Measurements on RhSb2 (P21/c) find a volume of 21.58 Å³/atom (diffraction). We ran PBE on orthorhombic RhSb<sub>2</sub> (Pnnm) and found that its mean atomic volume is 22.6 A^3/atom.
When triclinic P<sub>2</sub>TeO<sub>7</sub> (P1) is calculated with r2SCAN, the mean atomic volume is 13.6 A^3/atom.
In the lab, Ba4Ta2O9 (P63/m) shows a volume of 17.83 Å³/atom (diffraction). When trigonal Ba<sub>4</sub>Ta<sub>2</sub>O<sub>9</sub> (P-3m1) is calculated with HSE06, the mean atomic volume is 16.8 A^3/atom.
When FeCrTeO6 (P42nm) is calculated with r²SCAN+U, the volumetric mass density is 5.76 g cm⁻³ and the E<sub>hull</sub> (compound itself excluded from the hull) is 2 meV per atom.
When ZnP2 (Pna21) is calculated with PBEsol, the full-QHA α<sub>V</sub>/3 at 300 K (PBEsol) is 6.9 ppm/°C and the PBEsol share of the thermal expansion from γ > 0 modes offset by γ < 0 modes at 300 K is 2 %.
When LiFe(PO4)(OH) (P-1) is calculated with r²SCAN+U, the calculated bandgap energy is 2.89 eV.
When trigonal ScCrIrO<sub>6</sub> (P-31c) is calculated with r2SCAN, the net magnetization is 0.00 Bohr magnetons per atom.
When cubic LuPtSn (F-43m) is calculated with PBEsol, the volumetric mass density is 11.92 g cm⁻³ and the DOS at E<sub>F</sub> is 0.88 per eV per atom.